Simulation summary

Task: estimate the GFN1-xTB (tight binding) result for diamond cubic tin.
Answer: shear modulus (Hill average) 17.59 GPa, Young's modulus (Hill average) 47.97 GPa, elastic constant C11 74.61 GPa, elastic constant C12 50.91 GPa, elastic constant C44 22.91 GPa and Poisson's ratio (Hill average) 0.364
Experimentally, it has a C11 of 69 GPa (inelastic neutron scattering), a C12 of 29.3 GPa (gray tin, 300 K) and a C44 of 36 GPa (gray tin (α), single crystal). Experimentally, Sn (I41/amd) has a shear modulus of 20.8 GPa and a Poisson's ratio of 0.33 (293 K, annealed). Experimentally, Sn (tetragonal (white tin), I41/amd) has a Young's modulus of 53 GPa.